Simulation summary

Crystal & Symmetry & Case & Method & Remark & Result & lab value \\
\hline
Li2MgCl4 & Imma & (110) surface & r²SCAN+rVV10 & - & surface energy σ 0.35 J m-2 & - \\
Mn₃Rh₄Pd₂In₂Sn & Pmmn & - & r2SCAN meta-GGA & - & ρ 10.10 g/cm³; formation energy with respect to competing phases 32 meV/atom; E_coh 4.51 eV per atom; DOS(EF) 0.44 per eV per atom & - \\
Ca₂SnO₄ (calcium orthostannate) & Pbam & - & r²SCAN+rVV10 & - & cell volume per atom 12.9 A^3/atom & volume 13.02 Å³/atom (diffraction) \\
Ru₂B₃ & P6₃/mmc & - & r2SCAN meta-GGA & - & ρ 8.34 g/cm³; formation energy with respect to competing phases -27 meV/atom; E_coh 6.59 eV per atom; DOS(EF) 0.19 per eV per atom & density 8.32 g/cm³ (hexagonal, theoretical density) \\
Mg6AuCd6Sn12P23 & P1 & - & HSEsol & - & cell volume per atom 24.7 A^3/atom & - \\
cubic barium stannate & Pm3̄m & ion: H, by: interstitial, directions: 3 & r²SCAN (on a learned potential's structures, which DFT didn't relax again where its forces were small, with any size correction from that potential's own relaxations) & - & hydrogen interstitial migration energy for three-dimensional diffusion 0.38 eV & - \\
Ba₂HoBiO₆ & R3̄ & - & HSE06 hybrid DFT & 4f levels left out & computed band gap 3.72 eV & - \\
WSi & P213 & - & r2SCAN meta-GGA & - & rigidity modulus 141 GPa; E-modulus 356 GPa & - \\
ScHf₅Pd₁₆Si₇ & Pmm2 & (0 1 1) facet & r2SCAN meta-GGA & - & surface energy σ 1.79 J m-2 & - \\
K₂Lu₂HfO₆ & C2/m & - & HSE06 hybrid DFT & - & computed band gap 5.74 eV & - \\
skutterudite Sn3Ir2Te3 & R-3 & (10-11) surface & r²SCAN+rVV10 & - & WF 4.56 eV & - \\
CuGaSi₂P₄ & I4̄2m & - & DD-r²SCANH with spin-orbit coupling & - & computed band gap 1.12 eV & - \\
L12 FePd₃ & - & interstitial H (Hᵢ) & r2SCAN meta-GGA & in a cell of 8 atoms & Eb of one added H atom -0.07 eV; effective volume of one added hydrogen atom 4.6 Å³ & - \\
Zr₃Ni & Pnma & (1 0 1) facet, spin-restricted & r2SCAN meta-GGA & - & surface energy σ 1.80 J m-2 & - \\
Hg13Se2 & C2/m & no spin & r²SCAN+rVV10 & - & ρ 11.88 g/cm³; E_coh 1.00 eV per atom; DOS(EF) 0.262 per eV per atom & - \\
MnScHf3N5 & R3m & - & r2SCAN meta-GGA & - & rigidity modulus 133 GPa; E-modulus 334 GPa & - \\